Computed values

## Au2InBi2 (P6_3/mmc, no. 194), at 6 GPa
MS-B86bl results
density of states within about 0.2 eV of the Fermi level: 0.310 states/eV per atom

## Ba2TlNbO6 (R-3, no. 148)
DD-r2SCANH results
theoretical band gap: 4.29 eV

## YGe (P63/mmc), started as NiAs type
DFT-r2SCAN results
density of states within about 0.2 eV of the Fermi level: 0.801 states/eV per atom
mean Fermi velocity: 4.389 10⁵ m/s
energy relative to the Cmcm structure: 334.1 meV/atom

## C7H4I2O (P2_1, no. 4)
HSE06+D3 results
theoretical smallest direct gap: 3.195 eV

## TaRuFe2 (P4/mmm, no. 123)
revTPSS results
density of states within about 0.2 eV of the Fermi level: 0.908 states/eV per atom
mean Fermi velocity: 3.583 10⁵ m/s
spin polarisation near the Fermi level: -30.40 %
largest spin moment on one atom: 1.413 μB

## RuCo2CuRh2Al6 (Pmm2, no. 25)
HSEsol results
density of states within about 0.4 eV of the Fermi level: 0.245 states/eV per atom

## CuIn3As2Se2 (P-4m2, no. 115)
SG4 results
volume: 26.1 Å³/atom

## ordered BaZn0.5Cd0.5 (Imm2, no. 44)
PET-OMat-S (machine-learned potential) results
lowest optical phonon at the zone centre (negative if imaginary): 23.69 cm⁻¹

## HfC12 (Fm-3m, no. 225)
DFT-PBEsol results
volume: 6.9 Å³/atom

## BaS (barium monosulfide) (P6_3/mmc, no. 194)
DFT (LDA) results
bulk modulus: 49 GPa
experimental value: BaS (Fm-3m): bulk modulus = 55.1 GPa (high-pressure X-ray diffraction)

## Nb10Si6C (P-31m, no. 162)
PET-OMat-S (machine-learned potential) results
lowest optical phonon at the zone centre (negative if imaginary): 107.3 cm⁻¹

## InScAl2N4 (P3m1, no. 156)
DFT-PBEsol results
volume: 12.6 Å³/atom

## Pd2PTe3 (P-3m1, no. 164)
MACE-MPA-0 (machine-learned potential) results
shear modulus (Hill average): 13.34 GPa
Young's modulus (Hill average): 35.14 GPa
elastic constant C11: 76.64 GPa
elastic constant C12: 48.87 GPa
elastic constant C13: 16.25 GPa
elastic constant C33: 28.14 GPa

## Ti2CrIr2CuGa2 (P-4m2, no. 115)
MACE-MPA-0 (machine-learned potential) results
energy of formation: -0.52 eV/atom

## VPdAu (Pmmm, no. 47), +2% uniaxial strain along [001]
DFT-r2SCAN results
volume: 15.1 Å³/atom

## Zr3S2Se2Te2 (P-3m1, no. 164), -1% biaxial strain in the (0001) plane
HSE06+D3(BJ) results
density of states within about 0.2 eV of the Fermi level: 0.075 states/eV per atom

## Au3Ni4In2 (C2/m), -1% biaxial strain in the (001) plane
DFT-PBEsol results
volume: 14.4 Å³/atom

## InSb (P63/mmc)
SCAN results
density of states within about 0.2 eV of the Fermi level: 0.492 states/eV per atom
mean Fermi velocity: 8.245 10⁵ m/s

## Y2TaMoCSi2 (Cm, no. 8), on the lattice of Y2CrMoCSi2
DFT-r2SCAN results
theoretical band gap: 0.00 eV

## Sc3Ag3VTe8 (R-3m)
DFT-r2SCAN results
net moment: 0.11 μB/atom

## Pb2CdSnTe4 (R3m), at 1 GPa
DFT-HSE06 results
change in volume: -2.041 %

## Co2Sn3 (P-4c2, no. 116), +1% biaxial strain in the (001) plane
DFT-PBEsol results
density of states within about 0.4 eV of the Fermi level: 0.715 states/eV per atom
mean in-plane stress, positive in tension: 2.109 GPa

## Ta2Nb4FeIr (Pm, no. 6), on the lattice of Ta2V4FeIr
DFT-PBEsol results
mean distance to the nearest neighbour: 2.450 Å
mean distance from the Nb site to its 14 nearest neighbours: 2.800 Å

## PbSi3 (Pmmn), on the lattice of SnSi3
DFT-r2SCAN results
mean distance to the nearest neighbour: 2.384 Å
mean distance from the Pb site to its 4 nearest neighbours: 2.614 Å

## Ba2RuBiO6 (Fm-3m, no. 225)
DFT-r2SCAN results
remark: not the ground state
volume: 15.3 Å³/atom
experimental value: Ba2RuBiO6 (Cmcm): volume = 15.85 Å³/atom (293 K, diffraction)

## TiMoS4 (P-6m2, no. 187), +1% biaxial strain in the (0001) plane
GFN1-xTB (tight binding) results
remark: doubtful: it relaxed to a cell whose proportions differ from the given one's by over 8%
theoretical band gap: 0.16 eV

## high-pressure clinoenstatite (MgSiO3) (C2/c), +1% biaxial strain in the (100) plane
DD-RSH-CAM results
onset of strong absorption (10 per μm): 10.21 eV
reflectance at 589 nm: 4.516 %
refractive index at 589 nm: 1.540
extinction coefficient at 589 nm: 0.000
refractive index at 193 nm: 1.615
extinction coefficient at 193 nm: 0.000
experimental value: unstrained MgSiO3 (enstatite (orthorhombic)): refractive index = 1.65 (at 589 nm, single value)

## Sr4Hf3O10 (I4/mmm), +1% biaxial strain in the (110) plane, other dimensions held
DFT-r2SCAN results
mean distance to the nearest neighbour: 2.208 Å
shortest distance from Hf to its first shell of neighbours: 2.060 Å
longest distance from Hf to its first shell of neighbours: 2.095 Å

## Y4Al5Zn (Amm2, no. 38), -0.5% uniaxial strain along [100]
OFR2 results
density of states within about 0.2 eV of the Fermi level: 0.768 states/eV per atom

## CaB2F8 (P-3m1, no. 164), +1.6% biaxial strain in the (0001) plane
DFT (LDA) results
energy relative to the unstrained cell: 1.983 meV/atom
mean in-plane stress, positive in tension: 1.872 GPa

## Ba2ScBiO6 (Fm-3m, no. 225)
DFT (LDA) results
energy of formation: -2.86 eV/atom

## Ru2CoNiSi4 (Cmmm, no. 65), +1.5% biaxial strain in the (010) plane
DFT-PBEsol results
volume: 11.8 Å³/atom